When MgCd2O3 [Cc] is calculated with PET-OMAD-S (machine-learned potential), the volume is 14.6 Å³/atom.

We ran r²SCAN+D3(BJ) on H_{O} in La3SnO2 [I4/mmm] (substitution level 1/10) and found that its substitution energy is 5.68 eV.

We ran PBEsol on Mo_{Ti} in L12 TiRh3 (substitution level 1/8) and found that its density of states within about 0.4 eV of the Fermi level is 0.804 states/eV per atom.

When Cu_{Mg} in Ca4MgAu [F-43m] (substitution level 1/4) is calculated with r2SCAN, the density of states within about 0.4 eV of the Fermi level is 0.850 states/eV per atom.

We ran LAK on Ge2SeO3 [P21] and found that its computed band gap is 2.93 eV.

When V_{In}^{0} (next to 3 Ag, 12 Cu and 1 In) in AgCu8In3 [Cm] (36-atom host supercell) is calculated with r²SCAN+D4, the density of states within about 0.4 eV of the Fermi level is 0.345 states/eV per atom.

We ran PBEsol on V_{C}^{0} (next to 3 Mo and 1 Si) in MoSi2C3 [P63mc] (48-atom supercell, referenced to the pure elements) and found that its formation energy is 0.89 eV.

When the (010) surface of Ag3GaAl2 [Pmmn] (8.7 Å film) is calculated with r2SCAN, the work function is 4.27 eV.

When YZn3N3 [P63/mmc] is calculated with HSE06, the computed widest gap near the Fermi level is 1.844 eV and the computed gap between filled and empty levels is 1.844 eV.

When the (010) surface of RuIrO4 [Cmmm] (thickness t = 12.6 Å) is calculated with LDA, the density of states within about 0.2 eV of the Fermi level is 0.579 states/eV per atom.

We ran LDA on Au4In [I4/m] (remark: doubtful: it includes the strain energy of another functional's geometry) and found that its formation energy is -0.09 eV/atom.

We ran PBEsol on ScPdSi [Pnma] and found that its computed band gap is 0.00 eV. Experimentally, it has a band gap of 0 eV (a metal, no gap).

When MgPt2Al [I4/mmm] is calculated with PET-OMat-S (machine-learned potential), the bulk modulus is 156 GPa.

We ran BEEF-vdW on a neutral Ni vacancy (12-fold site) in Zr3Ni4Si2 [P31m] (27-atom cell, from the pure elements) (remark: doubtful: it includes the strain energy of another functional's geometry) and found that its formation energy is 2.38 eV.

When ZrRhAg2 [I4/mmm] is calculated with PBEsol, the lowest optical phonon at the zone centre (negative if imaginary) is 117.9 cm⁻¹.

We ran r2SCAN on Sc4PdAu2Ga [R-3m] and found that its density of states within about 0.4 eV of the Fermi level is 0.649 states/eV per atom.

When a 2D sheet of Hf3S3Se2Te [R3] (layer number N = 1) is calculated with HSE06+D3, the electron affinity is 4.72 eV.

We ran AM05 on Pd2AuZn [P4/mmm] and found that its density of states within about 0.4 eV of the Fermi level is 0.278 states/eV per atom.

We ran r²SCAN+rVV10 on Se_{I} (next to 2 Ca and 1 Sr) in a sheet of Sr2CaI6 (substitution level 1/18) and found that its electron affinity is 5.33 eV.

When In_{Bi} (next to 8 Bi and 4 Ca) in CaLaBi6 [P4/mmm] (substitution level 1/24) is calculated with PBEsol (remark: doubtful), the substitution energy is 0.04 eV.

When the (100) surface of Ag2GeS2Te [Imm2] (thickness t = 8.3 Å) is calculated with HSE06, the ionization energy is 6.05 eV.

When V_{N}^{0} (next to 3 Hf and 3 Ti) in Ti5Hf2C2N5 [P-1] (28-atom host supercell) is calculated with PBEsol, the density of states within about 0.4 eV of the Fermi level is 0.338 states/eV per atom.

When Mg_{Cu}^{0} in MgCu6O8 [Fm-3m] (30-atom supercell, referenced to the pure elements) is calculated with r2SCAN, the formation energy is -3.21 eV.

When Y3Sc2InN6 [P2/m] is calculated with HSE06, the computed widest gap near the Fermi level is 1.459 eV and the computed gap between filled and empty levels is 1.459 eV.

We ran r2SCAN on Nb_{V} in SrVO3 [P21/m] (substitution level 1/6) and found that its lattice constant a is 5.874 Å, its lattice constant b is 4.020 Å, its lattice constant c is 6.979 Å, its mean distance from the doped site to its 5 nearest neighbours is 1.928 Å and its change in volume per atom is 2.212 %.

We ran EAM (force field) on the (11-20) surface of CoPt2Cu2 [R3m] (5.3 Å film) and found that its surface energy is 2.49 J/m2.

We ran PBEsol on a film with its surfaces parallel to the (001) planes of NbV2Ga2 (~10 Å slab cut parallel to {110} of the tetragonal parent structure, with Ti occupying the outermost V sites) and found that its work function is 3.07 eV.

When the (010) surface of Ta2NiGe [P21/m] (7.2 Å film) is calculated with HISS+SOC (remark: doubtful: it includes the strain energy of another functional's geometry), the surface energy is 2.86 J/m2.

We ran SevenNet-l3i5+D3(BJ) (machine-learned potential) on a neutral As vacancy in Ga4NP2As [P-4m2] (32-atom cell, from the pure elements) and found that its formation energy is 2.23 eV.

When La_{i}^{0} in Mg2La3Pt2AuIn [Amm2] (36-atom host supercell) is calculated with MS-PBEl, the density of states within about 0.4 eV of the Fermi level is 0.637 states/eV per atom.

When ZnIn2Se4 [P-42m] is calculated with vdW-DF, the bulk modulus is 32 GPa.

When the (110) surface of Ba3Mg2 [P4/mmm] (thickness t = 12.1 Å) is calculated with r2SCAN, the work function is 2.42 eV.